compound; space group; functional; remark; result; lab value
CrTiO3; R3c; HSE06; -; mean atomic volume 10.1 Å³/atom; -
MoCrB4; P63mc; r2SCAN; -; "crystallographic density Dx 6.26 g cm⁻³; cohesive energy 6.03 eV per atom; density of states at the Fermi energy 0.296 per eV per atom"; -
SnReCl6; R3; r2SCAN; -; "maximum magnetic moment on an individual atom 1.74 μB; saturation magnetic polarisation Js 0.00 T; energy change from FM to the most stable non-FM ordering -16 meV per magnetic atom"; -
α-MnAs; P63/mmc; r2SCAN; -; "crystallographic density Dx 6.20 g cm⁻³; formation energy ΔEcp relative to the most competing phases -65 meV/atom"; density = 6.3 g/cm³
BaHgZnSb2; Pnma; r2SCAN; -; "crystallographic density Dx 7.07 g cm⁻³; formation energy ΔEcp relative to the most competing phases 21 meV/atom; cohesive energy 2.40 eV per atom; density of states at the Fermi energy 0.037 per eV per atom"; -
BaNi2SiP3; P42/mmc; r2SCAN; -; E_f -0.68 eV per atom; -
K2InCl3; Cmmm; r²SCAN+rVV10; -; E_f -1.82 eV per atom; -
Cs2SF6; Fm-3m; r2SCAN; -; mean atomic volume 20.3 Å³/atom; -
Zr6CoAu; Pm-3; r2SCAN; -; E_f -0.13 eV per atom; -
cubic elpasolite Cs2KYF6; -; r2SCAN; -; "crystallographic density Dx 4.01 g cm⁻³; formation energy ΔEcp relative to the most competing phases -15 meV/atom; cohesive energy 4.76 eV per atom"; -
LiGe; P42/mmc; r2SCAN; -; mean atomic volume 15.6 Å³/atom; LiGe (I41/a): volume = 17.23 Å³/atom (293 K, diffraction)
PrCuPb; P63/mmc; r2SCAN; -; mean atomic volume 24.9 Å³/atom; -
ZrPdGe; P-62m; r2SCAN; -; K0 158 GPa; -
Bi2Ge2O7; P-1; r2SCAN; -; computed electronic band gap 3.25 eV; -
RbAlO2 (rubidium aluminate); I-42d; PBE; -; E_f -2.51 eV per atom; -
ZnBe2Pt2S5; Imm2; HSEsol; -; computed electronic band gap 2.20 eV; -
CsK2FeO4; I-42m; r²SCAN+U; the magnetic order is undecided; "maximum magnetic moment on an individual atom 2.37 μB; saturation magnetic polarisation Js 0.00 T; energy change from FM to the most stable non-FM ordering -0.8 meV per magnetic atom"; -
Na3Fe2PdO6; C2/m; r²SCAN+U; -; E_f -1.55 eV per atom; -
Rb3LaF6; P21/c; r2SCAN; -; "crystallographic density Dx 3.80 g cm⁻³; formation energy ΔEcp relative to the most competing phases 44 meV/atom; cohesive energy 4.65 eV per atom"; -
SrSeO3 (strontium selenite); P21/m; PBE; -; "crystallographic density Dx 4.44 g cm⁻³; formation energy ΔEcp relative to the most competing phases -100 meV/atom; cohesive energy 4.61 eV per atom"; -
L10 TiGa; -; PBE; -; "crystallographic density Dx 6.20 g cm⁻³; formation energy ΔEcp relative to the most competing phases -20 meV/atom; cohesive energy 4.42 eV per atom; density of states at the Fermi energy 0.71 per eV per atom"; -
SrCeN2; P4/mmm; HSE06; -; computed direct band gap 0.72 eV; -
BaNiSb; P-6m2; r²SCAN+rVV10; the magnetic order is undecided; magnetic moment per atom 0.06 μ_B/atom; -
AuUTe; Pnma; r2SCAN; -; "maximum magnetic moment on an individual atom 2.68 μB; saturation magnetic polarisation Js 0.42 T; absolute DOS spin polarization at EF 97 %; energy change from FM to the most stable non-FM ordering 21 meV per magnetic atom"; -
MnCrO4 (manganese(II) chromate); Cmcm; r²SCAN+rVV10; -; magnetic moment per atom 0.83 μ_B/atom; Mn0.5Cr0.5O2 (alloy, orthorhombically distorted rutile, CaCl2 type, Pnnm): saturation moment per atom = 0.107 μB
(311)-oriented HfTc2Sb surface; Fm-3m; r²SCAN+rVV10; -; surface energy γ 2.23 J/m^2; -
NiAl(OH)6; P1; r²SCAN+U+rVV10; -; magnetic moment per atom 0.00 μ_B/atom; -
Mn3Ni2PdAs3; I-4m2; r2SCAN; -; mean atomic volume 15.7 Å³/atom; -
Ca3IrSi; Pmc21; PBE; -; "crystallographic density Dx 4.40 g cm⁻³; formation energy ΔEcp relative to the most competing phases 152 meV/atom; cohesive energy 3.88 eV per atom; density of states at the Fermi energy 0.84 per eV per atom"; -
Ca(O2)2 (calcium superoxide); P4/mmm; r2SCAN; -; mean atomic volume 13.3 Å³/atom; -
GaO (gallium(II) oxide); Imm2; r2SCAN; -; mean atomic volume 15.3 Å³/atom; -
RbFeCl4 (rubidium tetrachloroferrate(III)); P21; r²SCAN+U+rVV10; -; computed direct band gap 2.83 eV; -